Computed values

- PbCuI3 (space group P63mc): r²SCAN+rVV10 total magnetic moment per atom 0.00 μB per atom
- cubic SnO2 (space group Pa-3): r2SCAN meta-GGA average volume per atom 11.1 Å3/atom; vs measured: SnO2 (P42/mnm): volume 11.91 Å³/atom (diffraction)
- Sr2Ir3Ga (space group R-3m): r2SCAN meta-GGA average volume per atom 19.1 Å3/atom
- LaRu2C2 (space group Fddd), (111) surface: RPBE H adsorption energy (RPBE) -0.45 eV, ΔE_ads(OH) at the RPBE level -1.32 eV, RPBE adsorption energy of H relative to that of OH 0.88 eV
- Li2TiN2 (space group P-3m1), (0001) surface: r2SCAN meta-GGA surface energy 0.37 J m⁻²
- KBaNiF7 (space group Cc), no spin: r²SCAN+U calculated minimum direct band gap 1.16 eV
- LaOBr (space group P4/nmm): r²SCAN+D4 mass per unit volume 6.06 g/cm³, ΔE vs. competing phases -171 meV atom⁻¹; vs measured: density 6.11 g/cm³ (PbFCl type, X-ray density from lattice constants, X-ray diffraction)
- SrNi4Al (space group Cmmm): r2SCAN meta-GGA E_f -0.19 eV per atom
- (110) half-Heusler MgNiSb surface (space group F-43m): learned potential, on a structure that it relaxed and DFT didn't MLIP adsorption energy E_ads of C at the MLIP-relaxed geometry 3.14 eV, E_ads(CH3) from MLIP relaxation 0.52 eV, carbon adsorption energy minus CH3 adsorption energy, relaxed and evaluated with a machine-learning interatomic potential 2.62 eV
- HfO2: monoclinic HfO2 with 1 F, 3 O and 1 Si added, and 1 Hf removed, in charge state −1, structure 1774ff: our DFT code (PBEsol) net change in energy since the start 1.26 eV
- rock-salt HgO (space group Fm-3m): DFT (PBE) total magnetic moment per atom 0.00 μB per atom
- GaSb, doped with 10^18.83 cm⁻³ Be, grown at 400 °C with anion share 0.6: VASP (PBEsol with hybrid band edges) decimal logarithm of the hole number density per cubic centimetre 18.83, acceptor level measured from the valence-band edge 0.0101 eV, compensating charge density (log10 of the value in cm⁻³) 13.19, dopant supersaturation -0.152 eV
- MoTe2:Nb (N_Nb = 10^20.52 cm⁻³, T_growth = 800 °C, anion share = 1): VASP (PBEsol with hybrid band edges) decimal logarithm of the hole number density per cubic centimetre 20.52, acceptor level measured from the valence-band edge 0.110 eV, dopant supersaturation 0.0733 eV
- WSe2:Ta (N_Ta = 10^20.7 cm⁻³, T_growth = 400 °C, anion share = 0.55): our DFT code (r²SCAN) decimal logarithm of the hole number density per cubic centimetre 20.70, acceptor level measured from the valence-band edge 0.0911 eV, dopant supersaturation 0.159 eV
- LaBi2SbO6 (space group P2/c): r2SCAN meta-GGA average volume per atom 18.2 Å3/atom
- Y5Si3H (space group P63/mcm), no spin: DFT (PBE) mass per unit volume 4.53 g/cm³, cohesive energy E_c 4.84 eV per atom, total density of states (TDOS) at E_F 0.55 per eV per atom
- SnTaSe2 (space group P-6m2): r2SCAN meta-GGA E_f -0.68 eV per atom
- ZrMnFeSi2 (space group I-4m2): r2SCAN meta-GGA total magnetic moment per atom 0.97 μB per atom
- Cu: the Cu(111) surface with 2 Si and 2 H added, structure d6472e: our DFT code (PBEsol) net change in energy since the start -0.49 eV
- Mg2SiO4 (space group Fd-3m): r2SCAN meta-GGA optical dielectric constant calculated with r2SCAN 2.90
- YSF (space group P63mc): an optimally tuned hybrid (PBE-based) short-range HFX fraction α_SR (tuned) 36.1 %, Wannier spread Ω of the orbital used for tuning 2.17 Å²
- 0.68-micrometre layer of AlInP2 containing 1 × 10¹⁵ dopant atoms per cubic centimetre: band-to-band tunnelling in the simulated diode, from HSE06-matched PBE bands (remark: an upper limit) log₁₀ J_tun at breakdown -20 A/cm²
- Au(100)|NiO|NiO|MgO at −2% strain: our DFT code (r²SCAN) work function W 3.27 eV, ordering energy 119 meV, thin-film stress -2.76 N/m, work of separation (WoS) 0.827 J m⁻²
- CaBeF4 (space group I41/amd): r²SCAN, with faces that a learned potential relaxed and DFT didn't formation energy of a 5 nm nanoparticle from MLIP-relaxed slabs (no DFT relaxation) -3.841 eV per atom